* monoclinic zirconium oxide: GGA-PBEsol volume per atom 11.6 Å^3/atom; vs experiment: volume 11.73 Å³/atom (298 K, diffraction)
* rocksalt rubidium hydride (Fm-3m, No. 225): GGA-PBEsol volume per atom 26.0 Å^3/atom; vs experiment: volume 27.50 Å³/atom (diffraction)
* InGaS3 (R32): PET-MAD-S 1.6 (machine-learned potential) volume per atom 20.2 Å^3/atom
* B20 CoSi (P213): GGA-PBEsol volume per atom 10.5 Å^3/atom
* Ba1 Ge2 Sn1 (Cmcm, No. 63): DFT-LDA volume per atom 26.0 Å^3/atom
* NbP (I41md): GGA-PBEsol volume per atom 15.5 Å^3/atom
* hcp aluminum: CHGNet 0.3.0 (machine-learned potential) volume per atom 16.6 Å^3/atom; vs experiment: Al (Fm-3m): volume 16.60 Å³/atom (diffraction)
* Al3 As2 P1 (Cm, No. 8): GFN1-xTB (tight binding) volume per atom 21.5 Å^3/atom
* Ge2 Sn1 (P3m1, No. 156): r²SCAN volume per atom 26.8 Å^3/atom
* orthorhombic calcium hafnate: SevenNet-l3i5+D3(BJ) (machine-learned potential) volume per atom 12.7 Å^3/atom
* In1 O3 Ti1 (R3c, No. 161): SevenNet-0 (machine-learned potential) volume per atom 11.9 Å^3/atom
* Ge4 Si1 Sn3 (P-43m, No. 215): PET-OMat-S (machine-learned potential) volume per atom 27.8 Å^3/atom